Simulation summary

Compound & Space group & Case & Functional & Cell volume per atom [Å³/atom] & measured \\
\hline
Au1 Cu2 Mg1 & #123 & - & LAK & 15.2 & - \\
tetragonal Pt$_{3}$Zn & I4/mmm, tetragonal & - & OFR2 & 14.7 & Pt3Zn (Pm-3m): volume 14.75 Å³/atom (diffraction) \\
B5N3Sb2 & Imm2 & - & PBEsol & 10.6 & - \\
rhombohedral Si$_{2}$GeSn & R3m, rhombohedral & at 8 GPa & WC & 21.8 & - \\
BaMg2P2O8 & R-3 & - & r2SCAN & 12.1 & - \\
orthorhombic Cd$_{6}$S$_{5}$Se & Pmm2, orthorhombic & - & HSE06 & 26.1 & - \\
Mg3Ag2In & P4/mmm & - & r2SCAN & 19.5 & - \\
monoclinic PbNb$_{2}$O$_{6}$ & C2/m, monoclinic & - & MACE-MPA-0 (machine-learned potential) & 15.6 & PbNb2O6 (R3m): volume 13.62 Å³/atom (diffraction) \\
3C-SiC & F$\bar{4}$3m, cubic & +0.5% biaxial strain in the (110) plane & PBEsol+D3 & 10.5 & unstrained SiC (F-43m): volume 10.35 Å³/atom (diffraction) \\
InP & - & - & LDA & 24.7 & volume 25.27 Å³/atom (diffraction) \\
A15 Mo$_{3}$Ga & - & - & PBEsol & 14.8 & volume 15.05 Å³/atom (35 K, diffraction) \\
cubic SiGe$_{2}$P$_{4}$ & Fd$\bar{3}$m, cubic & - & HSE06 & 18.3 & - \\
monoclinic Ca$_{2}$SiO$_{4}$ & C2/c, monoclinic & - & LDA & 12.8 & Ca2SiO4 (P21/c): volume 12.37 Å³/atom (diffraction) \\
tetragonal BeHg$_{4}$Se$_{5}$ & I$\bar{4}$, tetragonal & - & HSE06 & 26.3 & - \\
tetragonal YZnSn$_{2}$ & P4/nmm, tetragonal & +0.5% biaxial strain in the (001) plane & MACE-MPA-0 (machine-learned potential) & 23.6 & - \\
Zr2InAl & P4/mmm & +1% biaxial strain in the (100) plane & HISS & 20.8 & - \\
Bi2 S1 Sb2 Se1 Te4 & #10 & - & LDA & 29.9 & - \\
epsilon-TaN & P$\bar{6}$2m, hexagonal & - & vdW-DF3-opt2 & 11.4 & volume 11.34 Å³/atom (diffraction) \\
YScIn2N4 & P2/m & +2.4% biaxial strain in the (001) plane & r2SCAN & 13.3 & - \\
Ag2CdZrS4 & I-42m & - & r2SCAN & 24.6 & - \\
orthorhombic InAl$_{4}$PAs$_{4}$ & Imm2, orthorhombic & - & PBEsol & 23.3 & - \\
orthorhombic Mo$_{5}$RuPtAl & Pmm2, orthorhombic & - & PET-OMat-S (machine-learned potential) & 15.3 & - \\
CuRh4Ti5 & P4/mmm & - & LDA & 14.1 & - \\
monoclinic Mg$_{6}$Hf$_{2}$ZrIn$_{3}$ & C2/m, monoclinic & - & PBEsol & 20.7 & - \\
tetragonal SrPbSe$_{2}$ & P4/mmm, tetragonal & - & PBEsol & 29.0 & - \\
cubic Be$_{4}$IrGa & F$\bar{4}$3m, cubic & - & r2SCAN & 9.5 & - \\
Na2BaSrAs2 & P-4m2 & - & PBEsol & 32.1 & - \\
Ba4P2IBr & P2/m & - & HSE06 & 39.3 & - \\
MnCoTe & F-43m & +3% uniaxial strain along [111] & rMS-RPBEl & 16.7 & - \\
tetragonal Ti$_{2}$NbMg & P4/mmm, tetragonal & - & PET-OMat-S (machine-learned potential) & 18.8 & - \\
AlBN2 & P-4m2 & -1% biaxial strain in the (001) plane & PET-OMAD-S (machine-learned potential) & 7.9 & - \\
CaRhN & P4/mmm & - & optB86b-vdW & 15.9 & - \\